Calculated properties

At the r²SCAN level, Ho6BeS5 (space group C2/m) shows a volume of 21 Å³ per atom.
At the r²SCAN level, Ni$_3$Al$_7$ (space group Im$\bar{3}$m) shows a volume of 14 Å³ per atom.
At the r2SCAN+rVV10 level, SrPdPtAs$_2$ (space group P2$_1$/c) shows a volume of 20 Å³ per atom.
According to r²SCAN, Zr4CuAl (space group P-6m2) has a volume of 20 Å³ per atom.
At the HSE06 level, Mg2InN (space group P63/mmc) shows a volume of 17 Å³ per atom.
At the r2SCAN+rVV10 level, Ga4AsP3 (space group Amm2) shows a volume of 21 Å³ per atom.
At the r²SCAN level, LaMg$_4$Ag$_2$ (space group P4$_2$/mnm) shows a volume of 23 Å³ per atom.
At the r²SCAN level, LiPd (space group P-6m2) shows a volume of 14 Å³ per atom. In the lab, it shows a volume of 13.76 Å³/atom (diffraction).
According to r²SCAN, Ge$_3$AsP$_2$ (space group C2/m) has a volume of 24 Å³ per atom.
According to r2SCAN+rVV10, bixbyite Ho$_2$O$_3$ has a volume of 14 Å³ per atom. When Ho2O3 (Ia-3) is measured, the volume is 14.80 Å³/atom (diffraction).
At the r²SCAN level, SrCaPd (space group P2$_1$/c) shows a volume of 32 Å³ per atom.
At the r²SCAN level, TiCuIn (space group Cmcm) shows a volume of 16 Å³ per atom.